Simulation summary

- tetragonal NbScBa2O6 (space group P4/mmm, #123), +2% uniaxial deformation along [110]: DFT-r2SCAN (remark: doubtful) electron effective mass 0.48 electron masses
- CdF2 (cadmium fluoride), 2D form, uniaxial strain of +3.2% parallel to the shortest primitive vector, no Poisson relaxation: DFT-PBE mean distance to the nearest neighbour 2.264 Å, height between the outermost atoms 1.929 Å, shortest distance from F to its first shell of neighbours 2.264 Å, longest distance from F to its first shell of neighbours 2.304 Å
- Ruddlesden-Popper HfSr2O4 (space group I4/mmm, #139), +2% uniaxial deformation along [100]: HSE06@PBE computed band gap 5.27 eV
- zinc-blende GaAs (space group F-43m): RPBE (remark: without LO-TO splitting) highest zone-center phonon 244 cm⁻¹; vs observed: highest zone-centre phonon = 268.2 cm⁻¹ (far-infrared ellipsometry)
- hexagonal CrBC (space group P-6m2, #187): PET-OMat-S (machine-learned potential) lowest optical phonon at the zone centre (negative if imaginary) -189.8 cm⁻¹
- rhombohedral NbSSe (space group R3m, #160), biaxially strained by -0.8% in the (0001) plane: PBE+D3(BJ) density of states within about 0.2 eV of the Fermi level 0.865 states/eV per atom, mean Fermi velocity 2.364 10⁵ m/s, energy relative to the unstrained cell 1.914 meV/atom, mean in-plane stress, positive in tension -1.817 GPa
- monoclinic Al6WTi (space group C2/m, #12): PET-OMat-S (machine-learned potential) (remark: without LO-TO splitting) highest zone-center phonon 367 cm⁻¹
- AgCuAl6 (space group P4/mmm), -0.8% biaxial strain in the (001) plane: DFT (LDA) density of states within about 0.2 eV of the Fermi level 0.340 states/eV per atom, energy relative to the unstrained cell 0.963 meV/atom, mean in-plane stress, positive in tension -1.359 GPa
- GeSi5 (space group P3m1), +0.75% biaxial strain in the (0001) plane: PET-OMat-S (machine-learned potential) lowest optical phonon at the zone centre (negative if imaginary) 87.44 cm⁻¹
- tetragonal ordered Hf0.25Zr0.75O2 (space group P-42m, #111): MACE-MPA-0 (machine-learned potential) volume 11.7 Å³ per atom
- trigonal ordered Si0.5Ge0.25Sn0.25 (space group P3m1, #156): DFT-PBE formation energy 0.16 eV per atom
- rhombohedral graphite (C) (space group R-3m), started as C2/m: DFT (LDA) volume 8.7 Å³ per atom; vs observed: volume = 8.74 Å³/atom (diffraction)
- orthorhombic NbSiCSn (space group Pmm2, #25): DFT-PBEsol density 6.284 g/cm³, mean distance to the nearest neighbour 2.133 Å, lattice constant a 2.963 Å, lattice constant b 3.080 Å, lattice constant c 7.290 Å, mean distance from the Nb site to its 4 nearest neighbours 2.787 Å
- monoclinic ordered Ta0.75Nb0.25N (space group Cm, #8): SCAN density of states within about 0.4 eV of the Fermi level 0.155 states/eV per atom
- orthorhombic WTaN2 (space group Pmm2, #25), biaxially strained by +3% in the (010) plane: PET-OMat-S (machine-learned potential) volume 11.1 Å³ per atom
- rhombohedral TlLuPI (space group R3m, #160): DFT-PBEsol hole mass (harmonic mean over directions) 0.455 m_e
- rhombohedral ordered Ga0.5Al0.5N (space group R3m, #160): DFT-PBE static dielectric constant 9.6
- WRu (space group P4/mmm): DFT (LDA) density of states within about 0.2 eV of the Fermi level 0.934 states/eV per atom, mean Fermi velocity 6.403 10⁵ m/s
- C49 titanium disilicide, -0.75% uniaxial deformation along [010]: DFT-PBEsol density of states within about 0.2 eV of the Fermi level 0.262 states/eV per atom, energy relative to the unstrained cell 0.535 meV/atom, uniaxial stress, positive in tension -1.453 GPa
- monoclinic AlCu2Pt (space group C2/m, #12), +2% uniaxial deformation along [100]: DFT-PBE longest distance from Al to its first shell of neighbours 2.914 Å, mean transverse strain -0.743 %
- rhombohedral InSbS2 (space group R-3m, #166): DFT-PBEsol density 5.281 g/cm³, mean distance to the nearest neighbour 2.827 Å, lattice constant a 3.988 Å, lattice constant c 20.59 Å, mean distance from the In site to its 6 nearest neighbours 2.969 Å
- trigonal ordered In0.5Ga0.5As0.5Sb0.5 (space group P3m1, #156): DFT-PBE lattice constant a 4.371 Å, lattice constant c 7.264 Å, density 5.267 g/cm³, mean distance to the nearest neighbour 2.656 Å, shortest distance from Sb to its first shell of neighbours 2.699 Å, longest distance from Sb to its first shell of neighbours 2.780 Å
- orthorhombic AlGaTlSb3 (space group Imm2, #44): SevenNet-0 (machine-learned potential) lowest optical phonon at the zone centre (negative if imaginary) 41.65 cm⁻¹
- tetragonal GaIn2As3 (space group I-4m2, #119): PBE+D3(BJ) formation energy -0.21 eV per atom
- half-Heusler yttrium platinum bismuthide: revPBE lowest optical phonon at the zone centre (negative if imaginary) 105.2 cm⁻¹
- cubic perovskite SrCoO3 (space group Pm-3m), -0.8% biaxial strain in the (001) plane: DFT-HSE06 magnetic moment 0.41 μB per atom; vs observed: unstrained SrCoO3 (cubic perovskite, Pm-3m): saturation moment per atom = 0.5 μB
- trigonal MoWTaP3 (space group P3m1, #156): PET-OMAD-S (machine-learned potential) bulk modulus 218 GPa
- tetragonal Y2O2Se (yttrium oxyselenide) (space group I4/mmm, #139), at 1.5 GPa: DFT-PBEsol change in volume -1.605 %
- TiNi4As2 (space group P42/mnm): revPBE computed band gap 0.00 eV
- cubic ZnNi4Zr (space group F-43m, #216): SevenNet-l3i5 (machine-learned potential) formation energy -0.42 eV per atom
- 2H-barium manganite (space group P63/mmc, #194): PBEsol+U magnetic moment 0.60 μB per atom
- SnSi11 (space group C222): DFT-r2SCAN volume 16.3 Å³ per atom